DFT results

1. wurtzite GaAs(10-10) surface (space group P6_3mc), film 10.3 angstroms in thickness: HSE06@PBE electron affinity 3.60 eV [experiment: GaAs (F-43m): electron affinity = 4.07 eV (300 K)]
2. BiSb3Te6 (space group Cm), two-dimensional (2D) nanosheet, number of layers: 2: PBE+D3(BJ) electron affinity 4.33 eV
3. c-BN(110) surface, film 10.2 angstroms in thickness: WC electron affinity 4.14 eV [experiment: BN (cubic, F-43m): electron affinity = -0.3 eV]
4. InSb(110) surface, film 9.2 angstroms in thickness: WC electron affinity 3.70 eV [experiment: electron affinity = 4.59 eV (single crystal, (110) face, photoelectric threshold minus gap)]
5. Al3PAs2(11-20) surface (space group P3m1), film 9.9 angstroms in thickness: HSE03 electron affinity 4.53 eV
6. Si3N4, (0001) thin film, ~7 Å thick, outermost N replaced by Sb: DFT-PBEsol electron affinity 3.55 eV
7. CuPt-ordered Ga0.5In0.5As(11-20) surface (space group R3m), film 8.3 angstroms in thickness: DFT (LDA) electron affinity 4.24 eV
8. Si2GeN4(010) surface (space group P2_1/m), film 4.5 angstroms in thickness: DFT-PBE electron affinity 5.36 eV
9. ZnSe(110) surface, film 8.0 angstroms in thickness: HSE06@PBE electron affinity 3.51 eV [experiment: electron affinity = 4.12 eV ((110) face, photoemission ionisation energy minus band gap)]
10. ordered Ga0.2Al0.8P(100) surface (space group I-4), film 4.4 angstroms in thickness: DFT-PBEsol electron affinity 4.88 eV
11. GeC (space group P6_3/mmc), two-dimensional (2D) nanosheet, number of layers: 2: HSE06@PBE electron affinity 3.52 eV
12. ordered Ga0.8Al0.2As(11-20) surface (space group R3m), film 4.1 angstroms in thickness: optB88-vdW electron affinity 3.65 eV
13. tetragonal GeO2(101) surface, film 7.3 angstroms in thickness: DFT-PBEsol electron affinity 5.05 eV
14. GeSiO4 (space group Pmn21), (010) surface, 17.3 Å film: PBE+D3 electron affinity 5.24 eV
15. Pb4SSe2Te (space group Cm), sheet, 2 layers: DFT (LDA) (remark: doubtful) electron affinity 3.74 eV
16. clinopyroxene MgGeO3(001) surface, film 10.2 angstroms in thickness: DFT-PBEsol electron affinity 3.88 eV
17. Ge5SSe2Te2 (space group Cm), (010) surface, 4.0 Å film: DFT-PBEsol electron affinity 4.05 eV
18. 2H-WTe2 (space group P6_3/mmc), two-dimensional (2D) nanosheet, number of layers: 3: rev-vdW-DF2 electron affinity 3.92 eV
19. W4SeS7, sheet: DFT (LDA) (remark: doubtful) electron affinity 4.07 eV
20. wurtzite AlAs(11-20) surface (space group P6_3mc), film 10.0 angstroms in thickness: HSE06@PBE electron affinity 3.65 eV [experiment: AlAs (zincblende, F-43m): electron affinity = 3.5 eV (298 K)]
21. orthorhombic BaF2(010) surface, film 8.2 angstroms in thickness: DFT-PBE electron affinity 1.04 eV
22. Bi2O2Se (space group I4/mmm), (101) surface, 7.4 Å film: PW91 electron affinity 2.83 eV
23. Sc2SeTeS, two-dimensional (2D) nanosheet: DFT-PBE (remark: doubtful) electron affinity 5.08 eV
24. Sn3GeSe8 (space group P-3m1), sheet, 1 layer: DFT (LDA) electron affinity 5.80 eV